DFT results

As measured, PbF2 (CaF2 type, Fm-3m) has a band gap of 5.0 eV (approximate). According to r²SCAN, orthorhombic plumbous fluoride (PbF$_{2}$) (Amm2) has a calculated band gap of 4.14 eV.

According to evGW0, Sr2H3Br (P-3m1) has a calculated band gap of 4.32 eV.

At the HSE level, hexagonal KSrP (P-62m) shows a calculated band gap of 1.50 eV.

At the r²SCAN level, KNaSO4 (P3m1) shows a calculated band gap of 6.06 eV.

According to HSE, AgRhS2 (R-3m) has a calculated band gap of 1.64 eV.

According to HSE, monoclinic RbNaTiO$_{3}$ (C2/c) has a calculated band gap of 5.32 eV.

At the HSE level, tetragonal disodium acetylide (Na$_{2}$C$_{2}$) (I4$_{1}$/acd) shows a calculated band gap of 4.68 eV.

According to r²SCAN, rhombohedral CrTh$_{2}$TiN$_{6}$ (R3) has a calculated band gap of 1.04 eV.

According to HSE, monoclinic TlGeIBr$_{2}$ (Cm) has a calculated band gap of 1.08 eV.

At the HSE level, orthorhombic Na$_{2}$CuAs (Cmcm) shows a calculated band gap of 1.28 eV.

According to HSE, trigonal Ge$_{2}$Te$_{3}$Br$_{4}$ (P-3m1) has a calculated band gap of 0.82 eV.

At the HSE level, monoclinic InCrBr$_{3}$ (C2/c) shows a calculated band gap of 2.74 eV.

According to r²SCAN, hexagonal Sr$_{7}$Au$_{3}$ (P6$_{3}$mc) has a calculated band gap of 0.00 eV.

At the HSE level, monoclinic HgCd(CO$_{3}$)$_{2}$ (P2) shows a calculated band gap of 3.33 eV.

At the DD-RSH-CAM with spin-orbit coupling level, Zn₃AsBr₃ (Pm) shows a calculated band gap of 2.98 eV.

At the HSE level, rhombohedral MgInGaS$_{4}$ (R3m) shows a calculated band gap of 2.04 eV.

According to HSE, BaGe(BO3)2 (R-3) has a calculated band gap of 6.15 eV.

According to optB86b-vdW, tetragonal K$_{2}$HgI$_{2}$F$_{2}$ (I4/mmm) has a calculated band gap of 1.82 eV.

According to r²SCAN, hexagonal SrYNi$_{2}$P$_{2}$ (P6$_{3}$/mmc) has a calculated band gap of 0.00 eV.

According to r²SCAN+rVV10, trigonal Ga$_{3}$Ge$_{3}$Mo$_{2}$Te$_{7}$ (P312) has a calculated band gap of 0.94 eV.

According to GW (G₀W₀@r²SCAN), Be2ThSe4 (Cccm) (start: r²SCAN) has a calculated band gap of 2.20 eV.

At the optB86b-vdW level, hexagonal BiMg$_{2}$GaTe$_{2}$ (P6$_{3}$/mmc) shows a calculated band gap of 0.00 eV.

At the HSE level, tetragonal Li$_{2}$BeSiTe$_{4}$ (I-4) shows a calculated band gap of 2.20 eV.

At the HSE level, Cs2MgZnCl6 (Fm-3m) shows a calculated band gap of 4.02 eV.

According to HSE, rhombohedral Ca$_{3}$Sc$_{2}$Ti$_{3}$O$_{12}$ (R3) has a calculated band gap of 4.48 eV.

According to r²SCAN+rVV10, GeH2·NH3·H2O (P21) has a calculated band gap of 3.24 eV.

According to r²SCAN, orthorhombic YZnAlSi (Pmmm) has a calculated band gap of 0.00 eV.

According to r²SCAN, antiperovskite Sc$_{3}$AlC (Pm-3m) has a calculated band gap of 0.00 eV.

Experimentally, HfSe2 (CdI2-type layered hexagonal, P-3m1) has a band gap of 1.22 eV (single crystal, 300 K, optical absorption). According to HSE, rhombohedral hafnium(IV) selenide (HfSe$_{2}$) (R-3m) has a calculated band gap of 1.20 eV.

In experiments on MoO3 (Pnma), the band gap is 2.9 eV (direct). At the HSE level, MoO3 (P63/m) shows a calculated band gap of 4.28 eV.

At the HSE level, SrGeTeO6 (P312) shows a calculated band gap of 5.13 eV.

According to HSE, orthorhombic K$_{2}$Ga$_{2}$As$_{2}$O$_{7}$ (Imm2) has a calculated band gap of 4.75 eV.